Within r2SCAN, a tantalum-for-niobium substitution in NbSrKPO6 in F-43m, #216 (1 in 4) is found to have an electronic density of states near the Fermi level (within about 0.4 eV) of 0.394 states/eV per atom.
Within PBE0@PBE, CsNiCl3-type cesium cadmium tribromide(10-10) (13.2 Å film) is found to have a valence band maximum below the vacuum level of 6.96 eV.
Within PBE, Ni4Pd(10-11) in R-3m, #166 (6.7 Å film) is found to have an electronic density of states near the Fermi level (within about 0.2 eV) of 1.674 states/eV per atom, a spin polarization ratio near the Fermi energy of -76.54 % and a maximum spin magnetic moment on a single atom of 0.857 Bohr magnetons.
SnTiZrSe6 in Cm, #8 was studied in SevenNet-0 (machine-learned potential) (remark: doubtful: it includes the strain energy of another functional's geometry), where its formation enthalpy equals -0.92 eV/atom.
GaInS2 in P63mc, #186 was studied in optB88-vdW, where its mh* (harmonic average over directions) equals 0.288 m0.
PbSiO4(100) in Pmn21, #31 (9.0 Å film) was studied in LDA (remark: doubtful), where its surface energy per unit area equals 0.55 J/m².
Within LDA, GaInScYN4 in P2/m, #10 is found to have a relative permittivity εr (electronic contribution, averaged over directions) of 9.156 and a direction-averaged n(0) of 3.026.
A neutral calcium-site vacancy in cotunnite-type calcium dihydride (24-atom cell) was studied in HSE06@PBE, where its theoretical widest band gap in the vicinity of the Fermi level equals 3.518 eV and its theoretical energy of the lowest unoccupied state relative to the highest occupied state equals 3.518 eV.
Mg2Ge3O8(100) in C2/m, #12 (9.7 Å film) was studied in r2SCAN, where its CBM depth below vacuum equals 1.68 eV.
Within PBEsol, Fe3Mn2(001) in C2/m, #12 (8.8 Å film) is found to have a surface energy per unit area of 3.07 J/m².
When MgTiO3 (R-3) is measured, the band gap is 3.7 eV (298 K). geikielite (magnesium titanium trioxide) was studied in PBE0, where its theoretical bandgap equals 6.05 eV.
Within PBEsol+D3(BJ), Mg2Li2AsP in P-4m2, #115 (remark: doubtful: it includes the strain energy of another functional's geometry) is found to have a ΔE_mix vs. F-43m LiMgP and F-43m LiMgAs of 3.155 meV/atom.
Within PBEsol, SnTiSrBaO6 in I-4, #82 is found to have a mass per unit volume of 6.233 g/cm³, an average nearest-neighbor distance of 2.128 Å, a unit-cell edge length a of 5.676 Å, a lattice constant c of 8.063 Å, an average distance from Sr to its 12 nearest neighbors of 2.843 Å and an average distance from Ba to its 12 nearest neighbors of 2.845 Å.
Experimentally, undoped SiO2 (amorphous, fused silica) has a band gap of 9.0 eV (298 K). A phosphorus-for-oxygen substitution (site 6 of 8) in silicon(IV) oxide in P1, #1 (1 in 16) was studied in r2SCAN, where its theoretical widest band gap in the vicinity of the Fermi level equals 2.690 eV and its theoretical energy of the lowest unoccupied state relative to the highest occupied state equals 2.182 eV.
Experiment gives C (diamond, Fd-3m) a hole mass of 1.1 m_e (single crystal, effective mass from Hall data, natural p-type, Hall measurements). Within LDA, bct C in I4/mmm is found to have a mh* (harmonic average over directions) of 0.513 m0 and a max. Γ phonon freq. (computed cell) of 1343 cm⁻¹.
Within PBE+D3(BJ), ReMo2TiS8 in Pmm2, #25 is found to have a cell volume per atom of 17.1 Å³ per atom.
Sc substituting for Ta in TaWS2Se2 in P-6m2 (1 in 4) was studied in optB88-vdW, where its electronic density of states near the Fermi level (within about 0.4 eV) equals 0.266 states/eV per atom.
Within r2SCAN, GeSiO4 in C2, #5 (remark: doubtful) is found to have a mh* (harmonic average over directions) of 5.064 m0.
A free-standing 2D crystal of Bi2Sb4Se3Te6 in C2/m, #12 (2 layers) was studied in PBE+D3(BJ), where its theoretical bandgap equals 0.43 eV.
Within PBE+D3(BJ), a neutral tellurium-site vacancy (site 3 of 3) in Hf2SeTe3 in P3m1, #156 (24-atom cell) is found to have an average nearest-neighbor outward relaxation at the defect site of 0.348 Å and a maximum displacement of a host atom from its unrelaxed position of 1.476 Å.
As measured, MoP (P-6m2) has a volume of 14.35 Å³/atom (diffraction). WC-type molybdenum monophosphide was studied in PET-OMat-S (machine-learned potential), where its cell volume per atom equals 14.5 Å³ per atom.
Within LDA, Cd2TeSe in P-4m2 is found to have a max. Γ phonon freq. (computed cell) of 181.4 cm⁻¹ and a ΔE_mix vs. F-43m CdSe and F-43m CdTe of 14.25 meV/atom.
SnAuNi2(110) in Fm-3m, #225 (8.6 Å film) was studied in PBEsol, where its vacuum work function equals 4.86 eV.
Within LDA, Fe2BaP2(101) in I4/mmm, #139 (14.5 Å film) (remark: doubtful) is found to have a theoretical bandgap of 0.00 eV.
Within r2SCAN, TiHfPb2O6 in I4mm, #107 is found to have a unit-cell edge length a of 5.672 Å and a lattice constant c of 8.318 Å.
Within PBEsol, HgCdSTe(11-20) in P3m1, #156 (8.7 Å film) is found to have a surface energy per unit area of 0.14 J/m².
Within WC, a (111) film of Rh (about 11 Å thick, with Pd for the outermost Rh) is found to have a vacuum work function of 5.23 eV.
Within PET-MAD-S 1.6 (machine-learned potential), NbTaAsP(010) in Pc, #7 (14.5 Å film) is found to have a surface energy per unit area of 1.94 J/m².
When bulk Al2O3 (α (sapphire), R-3c) is measured, the band gap is 8.8 eV. θ-aluminium oxide(100) (5.8 Å film) was studied in r2SCAN, where its theoretical minimum direct band gap equals 5.216 eV.
Measurements on bulk SnSe2 (CdI2 type (C6), P-3m1) find a smallest direct gap of 1.62 eV (direct transition, optical absorption). A free-standing 2D crystal of 1T-stannic selenide (5 layers) was studied in PBE+D3, where its theoretical minimum direct band gap equals 0.840 eV.
An antimony-for-niobium substitution in niobium(II) oxide in Pm-3m, #221 (1 in 12) was studied in r2SCAN, where its electronic density of states near the Fermi level (within about 0.4 eV) equals 0.334 states/eV per atom.
BiPdHf in I4mm, #107 was studied in PET-OMat-S (machine-learned potential), where its compression modulus equals 86 GPa.